Crystal	Space group	Functional	Remark	Energy of formation [eV per atom]	experimental value
monoclinic intermetallic Zr2NiCu	P2_1/m	r2SCAN meta-GGA	-	-0.3	-
monoclinic Sb2Se3	P2_1/m	r2SCAN meta-GGA	-	-0.2	Sb2Se3 (Pnma): formation enthalpy -128 kJ/mol, or -0.265 eV per atom (at 298.15 K, by direct synthesis calorimetry)
orthorhombic tantalum cobalt telluride TaCoTe5	Cmcm	MS-B86bl	doubtful: it includes the strain energy of another functional's geometry	-0.3	-
rhombohedral palladium gold bismuth antimonide Pd3AuBi2Sb6	R-3	r2SCAN meta-GGA	-	-0.2	-
cubic intermetallic VMnRuCo	F-43m	PET-OMat-S (machine-learned potential)	-	-0.1	-
monoclinic cesium tin zinc telluride Cs2SnZn2Te4	C2/m	HSE06 hybrid DFT	-	-0.8	-
tetragonal Cs2HfBrCl4I	I4mm	vdW-DF-cx	-	-2.2	-
tetragonal indium tin sulfide In2SnS	I-42d	r2SCAN meta-GGA	-	-0.3	-